[HSE06] KLiTe (P4/nmm), Te_i^×, 24-atom simulation cell, +1.5% equibiaxial strain parallel to (001): calculated largest eigenvalue gap in the neighborhood of the Fermi level = 2.335 eV, calculated occupied-unoccupied gap = 2.335 eV
[PBE] Ti2PtPdSi2 (Pmn21), Al substituting for Si (next to 1 Pd, 3 Pt and 5 Ti), 1 in 8: lattice parameter a = 3.816 Å, cell parameter along the b axis = 6.364 Å, unit-cell parameter c = 7.447 Å, average of the 9 shortest interatomic distances from the doping site = 2.634 Å, per-atom volume change ΔV/V_0 = 0.801 %
[rev-vdW-DF2] CdSnI2Br2 (C2/m): ρ = 5.040 g/cm^3, average nearest-neighbor distance = 2.922 Å, lattice parameter a = 13.63 Å, cell parameter along the b axis = 4.239 Å, unit-cell parameter c = 7.449 Å, β angle of the conventional unit cell = 99.27 °
[PBE] ScZnAlO4(11-20) slab (R3m), 8.0 Å thick: VBM depth below vacuum = 5.8 eV
[PBE] ordered In0.5Ga0.5Sb(11-20) slab (P3m1), 4.5 Å thick (remark: doubtful: it includes the strain energy of another functional's geometry): surface formation energy = 0.3 J/m²
[PBEsol] Ta2CuAl (Pmmm), (110) surface, 4.6 Å film: average nearest-neighbor distance = 2.653 Å, z_max − z_min of the slab's atomic positions = 3.265 Å, separation of the closest pair of atoms = 2.612 Å
[MACE-MPA-0 (machine-learned potential)] MoRu3(0001) slab (P6_3/mmc), 10.7 Å thick: surface formation energy = 2.5 J/m²
[PBEsol] TiWAsP(010) slab (Imm2), 6.6 Å thick: VBM depth below vacuum = 4.6 eV
[r²SCAN+D3(BJ)] MoSTe (R3m): calculated energy band gap = 0.6 eV
[PBEsol] FeB-type TiSi(010) slab, 9.1 Å thick: average nearest-neighbor distance = 2.442 Å, z_max − z_min of the slab's atomic positions = 7.442 Å, separation of the closest pair of atoms = 2.368 Å
[PBEsol] ordered Mg0.75Zn0.25O (R-3m), Mg_Zn^×, supercell size: 32 atoms: mean outward NN displacement Δr around the defect = -0.023 Å, max. displacement of host atoms = 0.023 Å
[PBEsol] CoNiSi(110) slab (F-43m), 5.7 Å thick: workfunction = 4.4 eV
[PBE] Rb3Bi(0001) slab (P6_3/mmc), 17.4 Å thick: conduction band minimum below the vacuum level = 2.2 eV
[LDA] WS2 (P6_3/mmc): hole conductivity effective mass (directional harmonic mean) = 0.630 mₑ [experimental value: WS2 (single layer, P63/mmc): hole mass = 0.4 m_e (monolayer, film, 110 K, ARPES)]
[LDA] HfTi2NiSi4 (Pm): electronic density of states near the Fermi level (within about 0.4 eV) = 0.578 states/eV per atom
[PBE] cubic BAs (F-43m), neutral B vacancy, 54-atom cell (remark: doubtful): total magnetic moment per cell = 0.175 μB, highest spin moment of any atom = 0.009 μB
[PBEsol] K2PO3F (Pnma), V_K^× (8-fold site), supercell size: 28 atoms (remark: doubtful): total magnetic moment per cell = 0.164 μB, highest spin moment of any atom = 0.075 μB
[PBE] RuSeTe(100) slab (Pmn2_1), 3.9 Å thick: average nearest-neighbor distance = 2.401 Å, z_max − z_min of the slab's atomic positions = 2.705 Å, separation of the closest pair of atoms = 2.343 Å
[GFN1-xTB (tight binding)] WMo3S4Se4 (P3m1) (remark: doubtful: it relaxed to a cell whose proportions differ from the given one's by over 8%): calculated largest eigenvalue gap in the neighborhood of the Fermi level = 0.425 eV, calculated occupied-unoccupied gap = 0.425 eV
[r2SCAN] YLuO3 (P3m1): cell volume per atom = 13 Å³ per atom
[MACE-MPA-0 (machine-learned potential)] Ga5P4Sb (Imm2): formation enthalpy = -0.4 eV atom⁻¹
[PBE] Ga3Al3As3Bi2Sb (Cm), (010) surface, 6.4 Å film: average nearest-neighbor distance = 2.551 Å, z_max − z_min of the slab's atomic positions = 5.113 Å, separation of the closest pair of atoms = 2.475 Å
[PBE+D3(BJ)] 1T-HfSe2 (P-3m1): lattice parameter a = 3.727 Å, unit-cell parameter c = 6.084 Å [experimental value: a = 3.747 Å]
[HSE03] β-BiI (C2/m), neutral I vacancy (site 1 of 2), 24-atom cell: calculated largest eigenvalue gap in the neighborhood of the Fermi level = 0.727 eV, calculated occupied-unoccupied gap = 0.000 eV, total magnetic moment per cell = 1 μB, highest spin moment of any atom = 0.239 μB [experimental value: undoped BiI (C2/m): band gap = 0.09 eV (ARPES)]
[PBE] In3As2Sb (Pm), Ge_Sb (site 1 of 2), sublattice concentration 1/4: lattice parameter a = 7.755 Å, cell parameter along the b axis = 4.410 Å, unit-cell parameter c = 10.97 Å, average of the 4 shortest interatomic distances from the doping site = 2.667 Å, per-atom volume change ΔV/V_0 = -1.748 %
[PBEsol] MoSSe, Mo_Se^× in a sheet, supercell size: 36 atoms (remark: doubtful): conduction band minimum below the vacuum level = 5.1 eV
[PET-OMat-S (machine-learned potential)] Th2SiGeO8 (I-4m2), In_Ge, sublattice concentration 1/4: substitution energy = 2.3 eV
[r2SCAN] ScGaAlInO6 (R3), Pb_Sc, sublattice concentration 1/4: total magnetic moment per cell = 1 μB, highest spin moment of any atom = 0.164 μB
[PBEsol] FeB4 (Pnnm), (010) surface, 10.5 Å film (remark: doubtful): surface formation energy = 3.8 J/m²
[PBE+D3(BJ)] ordered Sn0.5Ge0.5Se2 (C2/m), nanosheet, 1-layer slab: cleaving energy = 0.4 J/m²
[r²SCAN+rVV10] Mo2S2SeTe (P3m1), Sb_Mo (site 4 of 4), sublattice concentration 1/12: lattice parameter a = 3.356 Å, unit-cell parameter c = 25.75 Å, average of the 6 shortest interatomic distances from the doping site = 2.627 Å, per-atom volume change ΔV/V_0 = 2.514 %
[PBE] C38-type MnAlGe(100) slab, 7.8 Å thick: workfunction = 4.6 eV